Pb2Cd2SnSe5 (space group #166), ordered R-3m structure with 25% unlike-atom pairs by DFT (PBEsol) → volume 25.5 Å³/atom
La3Cu (space group #63) by PET-OMat-S (machine-learned potential) (remark: without LO-TO splitting) → highest zone-center phonon 130 cm-1
NbW2Ge2Si4 (space group Fmm2), -2.25% uniaxial strain along [010], other dimensions held by HSE06 hybrid DFT → calculated band gap 0.00 eV
SrTaB4 (space group P6/mmm) by MACE-MPA-0 (machine-learned potential) → formation energy -0.37 eV/atom
Ba2AgB2Se6 (space group #12) by r2SCAN meta-GGA → formation energy -0.99 eV/atom
TaMnNi5Rh (space group #47), uniaxial strain ∥ [010]: +0.8% by DFT (PBEsol) → volume 11.9 Å³/atom
FeTi2Ga2 (space group P4/mbm) by PBEsol+DMFT → largest lasting moment of a d shell in the paramagnet 0.894 μB, largest instantaneous moment of a d shell 2.001 μB, mass enhancement of the quasiparticles 1.961
Ag2FeSnS4 (space group Fmm2), -2% biaxial strain in the (001) plane by HSEsol → magnetic moment 0.00 μB/atom
Co2PdPt4 (space group I4mm) by DFT (PBEsol) → density 17.28 g/cm³, mean distance to the nearest neighbour 2.624 Å, lattice constant a 2.699 Å, lattice constant c 26.51 Å, mean distance from the Pt site to its 12 nearest neighbours 2.720 Å
FeF2 (space group #139) by HSE06 hybrid DFT → magnetic moment 0.00 μB/atom [measured: FeF2 (amorphous): saturation moment per atom 1.3 μB (film, approximate; saturated at high field, below 21 K, magnetization)]
Pb2MnWO6 (space group #12), FM configuration by BEEF-vdW → magnetic moment 0.50 μB/atom
TlPdF3 (space group #221) by r2SCAN+rVV10 → calculated band gap 0.00 eV
Rb2Al2BiAsH2 (space group #6), uniaxial strain ∥ [010]: -2.4% by N12-SX → calculated band gap 2.05 eV
LaMnSb2 (space group #129), lattice fixed to that of YMnSb2 by DFT (PBEsol) → magnetic moment 0.00 μB/atom
rutile SnO2 by DFT-LDA (remark: doubtful: it includes the strain energy of another functional's geometry) → formation energy -2.01 eV/atom [measured: formation enthalpy -580 kJ/mol (rutile)]
FeSbO4 (space group #109) by DFT (PBEsol) → density of states within about 0.4 eV of the Fermi level 0.362 states/eV per atom, spin polarisation near the Fermi level -62.90 %, largest spin moment on one atom 2.557 μB
Na2SO3 (space group #14) by r2SCAN meta-GGA → volume 12.8 Å³/atom [measured: Na2SO3 (P-3): volume 13.10 Å³/atom (diffraction)]
MgPb2ZnTe4 (space group Pmm2) by PET-OMAD-S (machine-learned potential) (remark: without LO-TO splitting) → highest zone-center phonon 233 cm-1
BaAg5 (space group #191) by DFT-LDA → calculated band gap 0.00 eV
PbIn2SnO6 (space group #148), under 3 GPa pressure by HSE06 hybrid DFT → volume 15.3 Å³/atom
Nb2MoO8 (space group #35) by r2SCAN meta-GGA → lattice constant a 3.778 Å, lattice constant b 20.61 Å, lattice constant c 3.957 Å, density 4.418 g/cm³, mean distance to the nearest neighbour 1.842 Å, shortest distance from Mo to its first shell of neighbours 1.712 Å
Hg3Cd2S5 (space group #160) by HSE06 hybrid DFT → calculated band gap 0.85 eV
Pd4CoNiIn6 (space group #139) by DFT (PBEsol) → volume 16.4 Å³/atom
MoWIr6Ge8 (space group R3), at 12 GPa by DFT (PBEsol) → volume 14.1 Å³/atom